First-principles data

formula & symmetry & case & functional & remark & net moment [μB/atom] & measured \\
\hline
Pd3Fe & C2/m & on the lattice of Ni3Fe & WC & - & 0.77 & unstrained Pd3Fe (Cu3Au type, Pm-3m): saturation moment per atom = 1.1 μB (atomically ordered, low temperature) \\
EuCo$_{3}$Al$_{2}$ & P6/mmm & - & PBE+U & - & 0.85 & - \\
RuFe$_{2}$Ni & P4/mmm & - & DFT-PBE & - & 1.29 & - \\
LaMn$_{2}$Rh & Ama2 & - & DFT-PBE & - & 0.00 & - \\
Sr$_{5}$Cr$_{5}$Si$_{6}$ & Cm & - & DFT-PBEsol & - & 0.21 & - \\
MoZrCrN3 & P3m1 & on the lattice of HfZrCrN3 & DFT-HSE06 & - & 0.00 & - \\
MnFe$_{2}$Ni$_{9}$ & Cmmm & - & DFT-PBEsol & - & 1.20 & - \\
TiVO4 & Pmmm & -0.5% biaxial strain in the (001) plane & DFT-PBE & - & 0.17 & - \\
K4Na2Co2O5 & P42/mnm & - & PBE+U & - & 0.00 & - \\
B2 NiMn & Pm-3m & at 10 GPa & DFT-PBE & - & 2.15 & - \\
Li$_{2}$MnAlF$_{7}$ & Imma & - & PBE+U & - & 0.00 & - \\
Ba2TiVS6 & P-3m1 & -1% biaxial strain in the (0001) plane & DFT-PBEsol & - & 0.03 & - \\
MnRhNiPb & F$\bar{4}$3m & - & DFT-r2SCAN & - & 1.25 & - \\
spinel V$_{3}$O$_{4}$ & - & -2.4% biaxial strain in the (001) plane & DFT-PBEsol & - & 0.93 & - \\
B2 CoFe & Pm-3m & at 1.5 GPa & r2SCAN+rVV10 & - & 2.40 & Fe0.5Co0.5 (Pm-3m) at ambient pressure: saturation moment per atom = 2.42 μB (magnetization) \\
MnFePd$_{6}$ & P4/mmm & -1.5% biaxial strain in the (001) plane & RPBE & - & 1.09 & - \\
L21 MnNi$_{2}$Ge & - & - & DFT-PBEsol & - & 0.98 & - \\
LaBiFe$_{2}$O$_{6}$ & R3 & spins alternating (0001) planes & DFT-PBEsol & - & 0.00 & - \\
TaTiO4 & Cmmm & - & r2SCAN+rVV10 & - & 0.14 & - \\
Ba$_{2}$ZrRuO$_{6}$ & C2/m & - & DFT-PBE & - & 0.20 & - \\
PtFe & Pm$\bar{3}$m & - & PW91 & not the ground state & 1.66 & PtFe (L1_0, P4/mmm): saturation moment per atom = 1.7 μB (approximate value, magnetometry) \\
TiVI$_{6}$ & P$\bar{3}$1m & +1% uniaxial strain along [0001] & DFT (LDA) & - & 0.31 & - \\
Fe$_{2}$CoNi & P2/m & - & DFT (LDA) & - & 1.93 & - \\
Y$_{3}$CoO$_{6}$ & Cmc2$_{1}$ & - & DFT-r2SCAN & - & 0.40 & - \\
CoMn$_{2}$SnO$_{6}$ & R3 & - & DFT-PBE & - & 0.90 & - \\
Fe$_{3}$Si & Fm$\bar{3}$m & on the lattice of Fe3Ga & DFT-r2SCAN & - & 1.70 & unstrained Fe3Si (D0_3, Fm-3m): saturation moment per atom = 1.27 μB (6.5 K, bulk, prepared at 800 C) \\
IrCuF$_{8}$ & Imm2 & -2.25% uniaxial strain along [100] & DFT-PBEsol & - & 0.20 & - \\
MnSnN$_{2}$ & P3m1 & - & r2SCAN+rVV10 & - & 0.72 & - \\
WReS$_{2}$Se$_{2}$ & P3m1 & - & PBE+D3(BJ) & - & 0.03 & - \\
MnS$_{2}$ & Pa$\bar{3}$ & on the lattice of MnSe2 & DFT-HSE06 & - & 1.02 & - \\
Cr$_{2}$HfZrN$_{4}$ & P2/m & - & revPBE & - & 0.51 & - \\
NiCrO4 & Cmcm & - & DFT (LDA) & - & 0.25 & - \\